First-principles data

formula & symmetry & method & result & measured \\
\hline
trigonal MgSr$_{3}$As$_{6}$O$_{18}$I$_{2}$ & P3 & HSE06 & calculated lowest direct bandgap 1.00 eV & - \\
Mn2SiO4 & Pnma & r2SCAN+U & calculated lowest direct bandgap 2.80 eV & - \\
Cu2P2O7 & Fdd2 & HSE06 & calculated lowest direct bandgap 4.11 eV & - \\
Cs2BeCl4 & Pnma & r2SCAN0 & calculated lowest direct bandgap 8.02 eV; calculated band gap with SOC 8.00 eV; mass per unit volume 3.19 g/cm^3; E$_{compound}$ − E$_{competing}$ phases -28 meV per atom & - \\
monoclinic VMg$_{5}$O$_{6}$ & C2/m & r2SCAN+U & calculated lowest direct bandgap 2.74 eV & - \\
orthorhombic Ga$_{2}$InLaO$_{6}$ & Pbcn & r²SCAN & calculated lowest direct bandgap 3.31 eV & - \\
cubic Sn$_{8}$MgCs$_{6}$ & Pa$\bar{3}$ & HSE06 & calculated lowest direct bandgap 1.90 eV; calculated band gap with SOC 1.81 eV & - \\
rhombohedral ScOBr & R$\bar{3}$m & HSE06 & calculated lowest direct bandgap 4.90 eV & - \\
triclinic OsMg$_{2}$TlO$_{6}$ & P$\bar{1}$ & HSE06 & calculated lowest direct bandgap 1.60 eV; mass per unit volume 7.44 g/cm^3; E$_{compound}$ − E$_{competing}$ phases 42 meV per atom & - \\
cubic SrSiO$_{3}$ & Pm$\bar{3}$m & HSE06 & calculated lowest direct bandgap 5.41 eV & - \\
trigonal Al$_{2}$TeS$_{5}$ & P3m1 & r2SCAN+rVV10 & calculated lowest direct bandgap 1.34 eV & - \\
tetragonal Sn$_{2}$TiO$_{4}$ & P4$_{2}$/mbc & r2SCAN+rVV10 & calculated lowest direct bandgap 1.22 eV & band gap = 1.5 eV (powder, surface photovoltage spectroscopy) \\